Calculated properties

Within GGA-PBEsol, In₃P₂Sb (P3m1) is found to have a mean atomic volume of 28 Å³ per atom.
AuCu₃Sn₄ (P2/m) ((001)-plane biaxial strain: -0.8%) was studied in GGA-PBE, where its mean atomic volume equals 20 Å³ per atom.
Within rigid-ion Morse (force field), BaSrTiSnO6 (Pmmm) (at 2.5 GPa) is found to have a mean atomic volume of 13 Å³ per atom.
Within PBE+U, Pr₃CdC (Pm3̄m) is found to have a mean atomic volume of 27 Å³ per atom.
PbSiC₂ (P3m1) ((0001)-plane biaxial strain: -2%) was studied in GGA-PBE, where its mean atomic volume equals 14 Å³ per atom.
Within GGA-PBEsol, HfTiO4 (P21) (+3% uniaxial strain along [001]) is found to have a mean atomic volume of 11 Å³ per atom.
Within GGA-PBEsol, Ta₃NbCo₈ (R3m) (alternating spin-up and spin-down (112̄0) planes) is found to have a mean atomic volume of 12 Å³ per atom.
SnGeTe₂ (Pmn2₁) (pressure: 4 GPa) was studied in rev-vdW-DF2, where its mean atomic volume equals 27 Å³ per atom.
Nb2CN (C2/m) (+3% uniaxial strain along [100]) was studied in r²SCAN, where its mean atomic volume equals 11 Å³ per atom.
HfZrN₂ (P3̄m1) was studied in GGA-PBEsol, where its mean atomic volume equals 12 Å³ per atom.
Within GGA-PBEsol, Mn₃Pt (P4̄m2) is found to have a mean atomic volume of 13 Å³ per atom. When Mn3Pt (Pm-3m) is measured, the volume is 14.08 Å³/atom (diffraction).
Mg3ZnO4 (P4/mmm) was studied in GGA-PBE, where its mean atomic volume equals 10 Å³ per atom.
Within PW91, TaNbN2 (Imm2) is found to have a mean atomic volume of 11 Å³ per atom.
Ta₂MoIn (Fm3̄m) was studied in r²SCAN, where its mean atomic volume equals 18 Å³ per atom.
MnP-type NiSi (Pnma) ([010] axis strained uniaxially by +1%) was studied in GFN1-xTB (tight binding) (remark: doubtful: it relaxed to a cell whose proportions differ from the given one's by over 8%), where its mean atomic volume equals 14 Å³ per atom. In experiments on unstrained NiSi (Pnma), the volume is 12.15 Å³/atom (diffraction).
Within GGA-PBE, ScSn₃Si₄ (Pm3̄m) ((001)-plane biaxial strain: -0.75%) is found to have a mean atomic volume of 22 Å³ per atom.